Simulation summary

| Formula | Symmetry | Case | experimental value | Theory | Remark | Result |
|---|---|---|---|---|---|---|
| RbH2PO3S | No. 8 | - | - | DFT (PBEsol) | - | volume 15.1 Å3/atom |
| In5AgY | No. 123 | - | - | hybrid DFT (HSE06) | without LO-TO splitting | ω_max(Γ) 160 cm⁻¹ |
| GaAlB2N4 | Amm2 | - | - | PET-OMAD-S (machine-learned potential) | - | θD from the mean sound velocity 1008 K |
| WRu2Zn | P4/mmm | - | - | WC | - | theoretical band-gap energy 0.00 eV |
| TiSnO4 | I41md | - | - | r2SCAN+D3(BJ)-ATM | - | theoretical band-gap energy 2.21 eV |
| GaZn4Ge | No. 47 | - | - | SG4 | - | density of states within about 0.2 eV of the Fermi energy 0.307 states/eV per atom |
| ZnCd2C3N6 | C2/m | -1% biaxial strain in the (010) plane | - | DFT (PBEsol) | - | energy difference ΔE with respect to the unstrained lattice 1.693 meV/atom; average in-plane stress (tensile positive) -2.245 GPa |
| ZnCoHf | No. 63 | - | - | r2SCAN+rVV10 | - | volume 14.6 Å3/atom |
| BeCdSSe | No. 156 | - | - | PET-MAD-S 1.6 (machine-learned potential) | without LO-TO splitting | ω_max(Γ) 632 cm⁻¹ |
| ordered Mg0.5Zn0.5O | No. 141 | (001)-plane biaxial strain: -1.5% | Mg0.5Zn0.5O (alloy, P63mc): band gap = 4.5 eV (film) | WC | - | theoretical minimum direct energy gap 3.144 eV |
| Ta5Cu | Cmmm | - | - | MACE-MPA-0 (machine-learned potential) | without LO-TO splitting | ω_max(Γ) 144 cm⁻¹ |
| Sc3GeO | No. 221 | - | - | DFT (PBEsol) | - | direction-averaged Drude plasma frequency 4.546 eV; orientation-averaged ρλ product 9.086 10⁻¹⁶ Ω m²; ν_VRH 0.336; aggregate compressional wave velocity VP 6.102 km s⁻¹; speed of sound (shear waves, polycrystal) 3.035 km s⁻¹; θD from the mean sound velocity 404.4 K |
| As2O2Te | No. 139 | - | - | r2SCAN+D3(BJ)-ATM | - | density of states within about 0.2 eV of the Fermi energy 0.119 states/eV per atom |
| CdZn3Ca2Se2Te4 | No. 5 | - | - | hybrid DFT (HSE06) | - | theoretical minimum direct energy gap 1.902 eV |
| CuPtLa2 | No. 38 | (100)-plane biaxial strain: -3.6% | - | DFT (r2SCAN) | - | lowest ω_opt(Γ) (< 0 if imaginary) 68.66 cm⁻¹ |
| PbGeO4 | No. 113 | - | - | hybrid DFT (HSE06) | - | theoretical band-gap energy 1.08 eV |
| CuAu-ordered copper indium sulfide | - | (001)-plane biaxial strain: -0.5% | - | DFT (r2SCAN) | - | energy difference ΔE with respect to the unstrained lattice 0.262 meV/atom; average in-plane stress (tensile positive) -0.401 GPa |
| CoWVTi | No. 44 | - | - | hybrid DFT (HSE06) | - | theoretical band-gap energy 0.00 eV |
| zinc blende gallium antimonide | No. 216 | under biaxial strain of +3% in the (110) plane, other dimensions fixed | - | DFT (r2SCAN) | - | energy difference ΔE with respect to the unstrained lattice 19.75 meV/atom; average in-plane stress (tensile positive) 3.387 GPa |
| LuHBr | No. 166 | - | - | rVV10 | without LO-TO splitting | ω_max(Γ) 1127 cm⁻¹ |
| Ir4Ni | R-3m | -2% biaxial strain in the (0001) plane | - | r2SCAN+rVV10 | - | volume 13.1 Å3/atom |
| PbFeMn2 | No. 123 | - | - | BEEF-vdW | - | net magnetization 2.08 μB/atom |
| FeLiF6 | No. 149 | in the unit cell of LiRuF6 | - | BLYP | - | maximum spin magnetic moment on a single atom 2.146 μB |
| brookite (titanium dioxide) | - | uniaxial [001] strain of -1.6% | unstrained TiO2 (Pbca): volume = 10.72 Å³/atom (diffraction) | DFT (r2SCAN) | - | volume 10.7 Å3/atom |